## ZrZnGa2 (P4/mmm, no. 123)
PET-OMat-S (machine-learned potential) results
shear modulus (VRH average): 55.02 GPa
Young's modulus E in the Hill approximation: 139.0 GPa
elastic stiffness c11: 166.5 GPa
elastic stiffness c12: 62.59 GPa
elastic stiffness c13: 57.83 GPa
elastic stiffness c33: 190.9 GPa

## ordered In0.2Ga0.8P0.2As0.8 (R3m, no. 160), +0.75% biaxial strain in the (0001) plane
r2SCAN meta-GGA results
remark: without LO-TO splitting
highest phonon wavenumber at q = 0 (without LO–TO splitting): 360 cm^-1

## Cu2Al2SO3 (Pm, no. 6)
HSE06 hybrid DFT results
theoretical VBM–CBM gap: 1.19 eV

## MnCu2Al Heusler alloy (Fm-3m, no. 225)
vdW-DF-C09 results
magnetic moment: 0.85 μ_B/atom
expt.: saturation moment per atom = 0.95 μB (moment per Mn)